crystal	symmetry	system	experimental value	method	remark	result
tetragonal ZrSnO₄	#109	-	-	DFT (PBEsol)	-	calculated band gap 2.26 eV
rhombohedral Ga₄AlAsP₄	#160	-	-	DFT (PBEsol)	-	hole mass (harmonic mean over directions) 0.216 m_e; shear modulus (Hill average) 49.35 GPa; Young's modulus (Hill average) 123.3 GPa; elastic constant C11 156.8 GPa; elastic constant C12 49.52 GPa
rhombohedral NaBi₂TaO₆	#146	+3% biaxial (101̄0) strain at constant perpendicular cell length	-	HSE06 hybrid DFT	-	calculated band gap 4.24 eV
tetragonal La₄Pt₃O₈	#139	at the lattice parameters of La₄Ni₃O₈	-	DFT (PBEsol)	-	lowest optical phonon at the zone centre (negative if imaginary) -148.2 cm⁻¹
rhombohedral MgAgCl₃	#148	+4.5% biaxial (0001) strain at constant perpendicular cell length	-	r2SCAN meta-GGA	without LO-TO splitting	highest zone-center phonon 269 cm-1
rhombohedral Pt₂Cu₃	#166	(0001) in-plane biaxial strain of +1.2%	-	DFT (PBEsol)	without LO-TO splitting	highest zone-center phonon 256 cm-1
orthorhombic TaVGa₂	#38	-	-	MS-PBEl	-	formation energy -0.18 eV/atom
cubic HfNbCr₄	#216	+3% biaxial (110) strain at constant perpendicular cell length	-	MACE-MPA-0 (machine-learned potential)	-	lowest optical phonon at the zone centre (negative if imaginary) 127.8 cm⁻¹
orthorhombic CdHg₂ZnTe₄	#38	-	-	r2SCAN meta-GGA	-	lattice constant a 4.559 Å; lattice constant b 9.140 Å; lattice constant c 12.90 Å; density 6.731 g/cm³; mean distance to the nearest neighbour 2.748 Å; mean distance from Te to its 4 nearest neighbours 2.796 Å
tetragonal ZrTa₂W₃	#123	at the lattice parameters of ZrTa₂Nb₃	-	DFT (PBEsol)	-	resistivity from phonons at 300 K (in the basal plane) 13.47 μΩ cm; resistivity from phonons at 300 K (along c) 34.94 μΩ cm; electron-phonon coupling constant λ 0.626; electrons' mean free path at 300 K 4.861 nm
rhombohedral NiPtF₆	#148	-	-	DFT (PBEsol)	doubtful: the cell and its end members may not have kept one structure	energy of mixing from PtF3 and NiF3 in the R-3c structure -150.7 meV/atom
tetragonal CaZrIr	#129	-	-	SOGGA11	-	density of states within about 0.2 eV of the Fermi level 1.099 states/eV per atom
trigonal Ni₃Al₂Sn	#164	-	-	r2SCAN meta-GGA	-	volume 13.0 Å³/atom
orthorhombic Pb₂Sn₂Se₂TeS	#25	-	-	HISS	-	volume 29.2 Å³/atom
CaF2	Fm-3m	-	volume 13.59 Å³/atom (298 K, diffraction)	r2SCAN+D3(BJ)	-	volume 13.3 Å³/atom
tetragonal InBi	#129	[100]–[001] shear strain: +2.25%	-	optB88-vdW	-	mean Fermi velocity 5.677 10⁵ m/s; energy relative to the unstrained cell 1.123 meV/atom; shear stress 0.482 GPa